- C$_{4}$H$_{12}$Br$_{4}$FeP (F-43m), (001)-plane biaxial strain: -1%: HSE06+D3 computed bandgap energy 3.19 eV
- C3H20Cl2N2O5Pt (P-1), at 2 GPa: r2SCAN+rVV10 V/N 8.0 A^3/atom; vs experiment: C3H20Cl2N2O5Pt (P-1) at ambient pressure: volume 9.32 Å³/atom (150 K, diffraction)
- YFeZn$_{5}$ (P4/mmm): PBEsol (remark: not the ground state) V/N 16.9 A^3/atom
- LuVPO (Pmma): HSEsol magnetic moment per atom 0.00 μB per atom
- Ba$_{3}$Bi$_{2}$N$_{7}$ (I4/mmm), at the lattice parameters of Ba$_{3}$Bi$_{2}$O$_{7}$: mBEEF density of states within about 0.4 eV of the Fermi energy 1.065 states/eV per atom
- Sr$_{2}$ZnH$_{6}$ (P-3m1): M06-SX computed bandgap energy 2.56 eV
- CuInSn (R-3m): TM density of states within about 0.2 eV of the Fermi energy 0.421 states/eV per atom
- AgCd2GaS4 (Pmn21), -3.6% uniaxial strain along [001], other dimensions held: HSE06 computed bandgap energy 2.41 eV; vs experiment: unstrained AgCd2GaS4 (Pmn21): band gap 2.15 eV (300 K)
- LaYMnRh$_{2}$ (Pmmn): PBEsol density of states within about 0.4 eV of the Fermi energy 0.834 states/eV per atom, spin polarisation in the vicinity of the Fermi level -24.52 %, largest on-site spin moment 3.388 μ_B, energy difference ΔE with respect to the Pmmm ordered configuration -5.455 meV per atom
- GaTlBi$_{2}$ (Ama2): PBEsol V/N 35.6 A^3/atom
- Zn4SiGeO8 (C2/m): HSE06 heat of formation -1.84 eV/atom
- KTiCl3 (P63/mmc): SCAN (remark: doubtful: it includes the strain energy of another functional's geometry) heat of formation -1.94 eV/atom
- V$_{2}$MnGa (Ama2): PBEsol density of states within about 0.2 eV of the Fermi energy 0.791 states/eV per atom
- C$_{13}$H$_{9}$NSe (P2$_{1}$2$_{1}$2$_{1}$), at 4 GPa: r2SCAN+D3(BJ) (remark: without LO-TO splitting) highest optical phonon frequency at Γ 3261 1/cm
- LuCo (Cmcm): PBEsol V/N 17.8 A^3/atom
- CsMnFeCl$_{6}$ (P-31c): SOGGA (remark: not the ground state; doubtful: it includes the strain energy of another functional's geometry) energy difference ΔE with respect to the P312 ordered configuration -0.038 meV per atom
- CrPt6Bi (P4/mmm): r2SCAN V/N 16.3 A^3/atom
- Ba2PbZr3O9 (C2), +3.6% biaxial strain in the (100) plane: ωB97X computed minimum direct band gap 9.999 eV
- Ba2Y2O5 (C2/m), on the lattice of Ba2Sc2O5: r2SCAN optical absorption threshold at 10 per micron 4.965 eV, reflectivity R(λ = 589 nm) 11.74 %, refractive index at 589 nm 2.042, absorption index k at 589 nm 0.000, refractive index at 193 nm 2.481, absorption index k at 193 nm 0.665
- Fe$_{5}$Ga$_{2}$Sn (I4/mmm): TASK magnetic moment per atom 1.58 μB per atom
- PdGa6 (P4/mmm): SevenNet-l3i5 (machine-learned potential) (remark: doubtful: it relaxed to a cell whose proportions differ from the given one's by over 8%; without LO-TO splitting) highest optical phonon frequency at Γ 164 1/cm
- Y4Sb3S (Pmm2), +1.5% biaxial strain in the (100) plane: MACE-MPA-0 (machine-learned potential) V/N 29.6 A^3/atom
- Al$_{2}$GeS (I-42d), at 6 GPa: r2SCAN V/N 20.3 A^3/atom
- Co$_{2}$PdNi$_{4}$ (I4mm): EAM (force field) B$_{0}$ 169 GPa
- YSi2 (P6/mmm), +1% uniaxial strain along [0001]: r2SCAN density of states within about 0.2 eV of the Fermi energy 0.550 states/eV per atom, mean Fermi speed 7.403 10⁵ m/s, total energy per atom referenced to zero strain 0.758 meV per atom, uniaxial stress (tension positive) 1.224 GPa
- NiPd$_{2}$Co (I4/mmm): r2SCAN (remark: doubtful: it relaxed to a cell whose proportions differ from the given one's by over 8%) magnetic moment per atom 0.91 μB per atom
- MgGeO$_{3}$ (P2$_{1}$/m), uniaxial strain ε = -1.5% along [010]: r2SCAN electron effective mass m* 0.39 m_e
- TiNiPtCu (Pmmm), at 6 GPa: r2SCAN density of states within about 0.2 eV of the Fermi energy 0.973 states/eV per atom, mean Fermi speed 2.270 10⁵ m/s
- Pd$_{2}$PtHg$_{2}$O$_{8}$ (C2/m): HSE12 optical absorption threshold at 10 per micron 3.048 eV, reflectivity R(λ = 589 nm) 23.19 %, refractive index at 589 nm 2.858, absorption index k at 589 nm 0.000, refractive index at 193 nm 2.241, absorption index k at 193 nm 2.131
- NaCaLuH$_{6}$ (P-6): BEEF-vdW heat of formation -0.49 eV/atom
- TiPt$_{2}$S$_{5}$Se (P3m1), (0001)-plane biaxial strain: -1%: rev-vdW-DF2 density of states within about 0.2 eV of the Fermi energy 0.139 states/eV per atom, total energy per atom referenced to zero strain 1.977 meV per atom, avg. in-plane stress (+ = tension) -1.730 GPa
- ZnO (R3m), at the lattice parameters of MgO: HSE06 computed minimum direct band gap 2.481 eV; vs experiment: unstrained ZnO (P63mc): band gap 3.4 eV